GaAl3PAs3 (Pmm2), indium-for-gallium substitution, site fraction 1/4; HSE06; theoretical maximum bandgap in the neighbourhood of the Fermi energy 2.021 eV; theoretical E_LUMO − E_HOMO 2.021 eV
Rb2CrF5 (P4/mmm), oxygen-for-fluorine substitution (2-fold site), site fraction 1/20; r2SCAN; theoretical maximum bandgap in the neighbourhood of the Fermi energy 1.366 eV; theoretical E_LUMO − E_HOMO 0.623 eV
Ca2MoN3 (P-1), C substituting for N (site 2 of 3), 1 in 18; HSE06 (remark: doubtful); theoretical maximum bandgap in the neighbourhood of the Fermi energy 1.105 eV
wurtzite-stannite copper zinc silicon selenide, tellurium-for-copper substitution, site fraction 1/8; HSE06 (remark: doubtful: this method may have relaxed the cell to another structure than the given one); theoretical maximum bandgap in the neighbourhood of the Fermi energy 1.133 eV [experimental value: undoped Cu2ZnSiSe4 (wurtz-stannite, Pmn21): band gap 2.15 eV (indirect, E perpendicular to c, extrapolated to 0 K)]
Mg2Zn2S3Se (Pm); PBEsol; theoretical maximum bandgap in the neighbourhood of the Fermi energy 2.207 eV; theoretical E_LUMO − E_HOMO 2.207 eV
GaGeO3 (P-31m); MVS; theoretical maximum bandgap in the neighbourhood of the Fermi energy 3.632 eV; theoretical E_LUMO − E_HOMO 3.632 eV
NaSr2InBr6 (R3), neutral bromine monovacancy (site 2 of 2), 30-site supercell; HSE06; theoretical maximum bandgap in the neighbourhood of the Fermi energy 2.560 eV; theoretical E_LUMO − E_HOMO 1.150 eV; total spin magnetic moment of the cell 1 μB; highest spin magnetic moment among all atomic sites 0.177 μB
KPbP (P63mc); PBEsol; theoretical maximum bandgap in the neighbourhood of the Fermi energy 0.542 eV; theoretical E_LUMO − E_HOMO 0.542 eV
Cd2Zn2SSe3 (Amm2), neutral zinc monovacancy (next to 4 Se), 32-site supercell; BEEF-vdW (remark: doubtful: the moment doesn't fit the electron count, so bands are partly filled on this k-mesh); theoretical maximum bandgap in the neighbourhood of the Fermi energy 0.914 eV; theoretical E_LUMO − E_HOMO 0.000 eV
NbVO5 (Pmn2_1), molybdenum-for-niobium substitution, with 25% molybdenum; HISS; theoretical maximum bandgap in the neighbourhood of the Fermi energy 3.355 eV; theoretical E_LUMO − E_HOMO 3.355 eV; total spin magnetic moment of the cell 1 μB
MgCd3SeTe3 (P3m1), neutral Cd vacancy (next to 1 Se and 3 Te), 32-atom cell; LDA (remark: doubtful: the cell isn't fully relaxed); theoretical maximum bandgap in the neighbourhood of the Fermi energy 0.639 eV; theoretical E_LUMO − E_HOMO 0.000 eV
MgCdHgS3 (Cm), aluminum-for-mercury substitution (site 2 of 2), site fraction 1/4; HSE06; theoretical maximum bandgap in the neighbourhood of the Fermi energy 1.984 eV; theoretical E_LUMO − E_HOMO 0.000 eV
hafnium trisulfide (P2_1/m), tellurium-for-hafnium substitution, with 12.5% tellurium; MS1 (remark: doubtful: the cells may differ in a second way, such as a distortion that only some of them made, so their differences needn't come from the stated change); theoretical maximum bandgap in the neighbourhood of the Fermi energy 1.446 eV; theoretical E_LUMO − E_HOMO 1.446 eV [experimental value: undoped HfS3 (monoclinic P2_1/m, P21/m): band gap 2.45 eV (single crystal, UV-VIS absorption)]
lithium peroxide (C2/m), magnesium-for-lithium substitution, with 6.25% magnesium; HSE06; theoretical maximum bandgap in the neighbourhood of the Fermi energy 3.063 eV; theoretical E_LUMO − E_HOMO 3.063 eV; total spin magnetic moment of the cell 1 μB; highest spin magnetic moment among all atomic sites 0.490 μB [experimental value: undoped LiO (P63/mmc): optical gap 3.0 eV (powder, 295 K, UV/Vis diffuse reflectance)]
BiRhF6 (R-3), antimony-for-bismuth substitution, site fraction 1/4; MS-B86bl; theoretical maximum bandgap in the neighbourhood of the Fermi energy 1.902 eV; theoretical E_LUMO − E_HOMO 1.902 eV
KBaCoH6 (F-43m), neutral interstitial hydrogen, 36-site supercell; HSE06; theoretical maximum bandgap in the neighbourhood of the Fermi energy 2.156 eV; theoretical E_LUMO − E_HOMO 1.258 eV; total spin magnetic moment of the cell 1 μB; highest spin magnetic moment among all atomic sites 0.786 μB
MgZnO2 (C222), aluminum-for-zinc substitution (site 2 of 2), site fraction 1/12; optB86b-vdW; theoretical maximum bandgap in the neighbourhood of the Fermi energy 2.019 eV; theoretical E_LUMO − E_HOMO 0.000 eV [experimental value: Mg0.5Zn0.5O (alloy): band gap 4.5 eV (film)]
Cs2AuMnBr6 (I4/mmm), neutral Au interstitial, 30-atom cell; HSE06; theoretical maximum bandgap in the neighbourhood of the Fermi energy 1.525 eV; theoretical E_LUMO − E_HOMO 0.000 eV; total spin magnetic moment of the cell 13 μB; highest spin magnetic moment among all atomic sites 4.442 μB
ZnTe2V2O10 (P-1), neutral oxygen monovacancy (site 1 of 5), 30-site supercell; HSEsol (remark: doubtful); theoretical maximum bandgap in the neighbourhood of the Fermi energy 2.019 eV
aluminum selenide (P3m1); r2SCANh; theoretical maximum bandgap in the neighbourhood of the Fermi energy 2.308 eV; theoretical E_LUMO − E_HOMO 2.308 eV [experimental value: Al2Se3 (wurtzite, P63mc): band gap 3.1 eV (298 K)]
CsMgAgS2 (Cmme), neutral antisite sulfur on the silver sublattice, 30-site supercell; TASK; theoretical maximum bandgap in the neighbourhood of the Fermi energy 2.912 eV; theoretical E_LUMO − E_HOMO 0.470 eV
Cu2MoO5 (C2/m), neutral oxygen monovacancy (4-fold site), 32-site supercell; HSEsol (remark: doubtful); theoretical maximum bandgap in the neighbourhood of the Fermi energy 0.732 eV
Ga2Al5As4Sb3 (R3m), neutral antisite antimony on the arsenic sublattice (site 1 of 4), 42-site supercell; HSE06; theoretical maximum bandgap in the neighbourhood of the Fermi energy 0.880 eV; theoretical E_LUMO − E_HOMO 0.880 eV
cesium sodium yttrium chloride (Fm-3m); LDA; theoretical maximum bandgap in the neighbourhood of the Fermi energy 4.978 eV; theoretical E_LUMO − E_HOMO 4.978 eV